Within r2SCAN+rVV10, rhombohedral ZnIn2S4 (space group #160) is found to have a density of 4.42 g/cc, an E_hull (compound itself excluded from the hull) of 79 meV/atom and an E_coh of 3.51 eV/atom. As measured, ZnIn2S4 (R3m) has a density of 4.38 g/cm³ ((III)a layered polytype). Within r2SCAN, V2WO8 (space group #8) is found to have a magnetic moment per atom of 0.00 μ_B/atom. Within r2SCAN, MgNiB (space group #62) is found to have a density of 4.49 g/cc, an E_hull (compound itself excluded from the hull) of 87 meV/atom, an E_coh of 4.39 eV/atom and a density of states at the Fermi energy of 0.32 per eV per atom. Pd5Bi (space group #189) was studied in r2SCAN, where its density equals 12.52 g/cc, its E_coh equals 3.99 eV/atom and its density of states at the Fermi energy equals 0.468 per eV per atom. Within r2SCAN, Sr2WO5 (space group #12) (nonmagnetic calculation) is found to have a density of 6.73 g/cc and an E_coh of 6.19 eV/atom. Within r2SCAN+rVV10, CaBr2 (space group #59) (nonmagnetic calculation) is found to have a density of 3.46 g/cc and an E_coh of 3.96 eV/atom. Experimentally, CaBr2 (C35, Pnnm) has a density of 3.354 g/cm³. Experimentally, CaBr2 (Pnnm) has a cohesive energy of 263.8 kcal/mol (298 K). Within HSE06, NaLiS (space group #129) is found to have a calculated energy gap of 4.28 eV. Within r2SCAN+rVV10, for the best-conducting or the mean polarisation, LuCuAl (space group P-62m) is found to have an E_pl of the lowest plasmon mode (best-conducting or average polarization) of 15.09 eV. Ag2CuTaSe4 (space group #111) was studied in r2SCAN, where its calculated energy gap equals 1.80 eV. Within HSE06, K2Pd(CN)4 (space group #14) is found to have a static relative permittivity of 4.6. Within PBE, LiLuO2 (space group #141) is found to have a largest principal effective mass of holes of 12.06 m0, a hole density-of-states effective mass of 4.09 m0, an energy separation between the highest and second-highest valence bands at the VBM k-point of 0.00 eV and a minimum VB1–VB2 splitting over states near the VBM of 0.00 eV. K5Te3 (space group #87) was studied in r2SCAN+rVV10, where its density equals 3.25 g/cc, its E_hull (compound itself excluded from the hull) equals -20 meV/atom and its E_coh equals 2.69 eV/atom. Within r2SCAN, BaNiP (space group P-6m2) (remark: the magnetic order is undecided) is found to have a magnetic moment per atom of 0.00 μ_B/atom. MoReO4F2 (space group #123) was studied in r2SCAN+rVV10, where its density equals 5.65 g/cc, its E_hull (compound itself excluded from the hull) equals 115 meV/atom, its E_coh equals 5.45 eV/atom and its density of states at the Fermi energy equals 0.28 per eV per atom. Within r2SCAN, Sc2TiN3 (space group P-3m1) is found to have an E_form of -2.10 eV/atom. Within r2SCAN, LaAgNb4O12 (space group P1) is found to have a mean atomic volume of 13.5 A^3/atom. LiScSe2 (space group #166) was studied in r2SCAN+rVV10, where its pressure dependence of the mean index of refraction d⟨n⟩/dP equals 19.44 10⁻³ per GPa, its maximum stress-optic constant C equals 10.39 per TPa, its maximum acousto-optic figure of merit M_2 for longitudinal waves equals 30.31 10⁻¹⁵ s³/kg and its maximum n⁷p²/(ρv) for Brillouin scattering equals 875 10⁻⁹ m² s/kg. Within r2SCAN+rVV10, BaSrNH (space group R-3m) is found to have a magnetic moment per atom of 0.00 μ_B/atom. Within r2SCAN, Sr2WRe2O12 (space group #32) is found to have a mean atomic volume of 19.8 A^3/atom. CsAgZnS2 (space group #67) was studied in r2SCAN+rVV10, where its calculated energy gap equals 2.64 eV. In the lab, it shows a band gap of 2.12 eV (UV-vis diffuse reflectance). Within PBEsol, hexagonal PtPb is found to have an electron-phonon resistivity at 300 K of 15.6 μΩ-cm. Li2YIO6 (space group #148) was studied in r2SCAN, where its magnetic moment per atom equals 0.00 μ_B/atom. Within r2SCAN, LuYB4 (space group #191) is found to have a density of 7.32 g/cc, an E_hull (compound itself excluded from the hull) of 2 meV/atom, an E_coh of 6.23 eV/atom and a density of states at the Fermi energy of 0.27 per eV per atom. Within perturbation theory (r2SCAN), defect chalcopyrite ZnGa2Te4 (space group I-4) (temperature: 300, bands: hse06, carriers: holes, doping: 19) is found to have an electronic relative permittivity ε_el provided to AMSET of 8.9. Lu2(BO3)F3 (space group #155) was studied in r2SCAN, where its magnetic moment per atom equals 0.00 μ_B/atom. LiN (space group #175) was studied in r2SCAN, where its magnetic moment per atom equals 0.00 μ_B/atom. Within PBE, CsBa2Au3 (space group #164) is found to have a mean atomic volume of 34.4 A^3/atom. Within r2SCAN, SrRhHgH (space group #187) is found to have an electrical resistivity due to phonon scattering at 300 K in the direction of highest conductivity, calculated with r²SCAN of 9.47 μΩ-cm, a resistivity anisotropy ρ_max/ρ_min (r2SCAN) of 1.16, a r2SCAN electron-phonon resistivity at 77 K in the Ziman approximation of 1.68 μΩ-cm, a phonon-limited temperature coefficient of resistivity α (300 K) of 0.44 % per K, a Drude momentum relaxation time at T = 300 K calculated with r²SCAN of 23.8 fs and a r2SCAN plasma frequency of 4.55 eV. Within r2SCAN, W3OsB2 (space group Fmm2) is found to have a density of 17.64 g/cc, an E_hull (compound itself excluded from the hull) of 64 meV/atom, an E_coh of 7.61 eV/atom and a density of states at the Fermi energy of 0.62 per eV per atom. GeSiCl4 (space group Amm2) was studied in HSE06, where its calculated smallest valence-to-conduction band separation at the same k-point equals 2.87 eV. Within r2SCAN, NaInS2 (space group #166) is found to have a density of 3.99 g/cc. Within r2SCAN, HfZrS2 (space group #194) is found to have a density of 7.83 g/cc, an E_hull (compound itself excluded from the hull) of 328 meV/atom, an E_coh of 5.94 eV/atom and a density of states at the Fermi energy of 0.55 per eV per atom.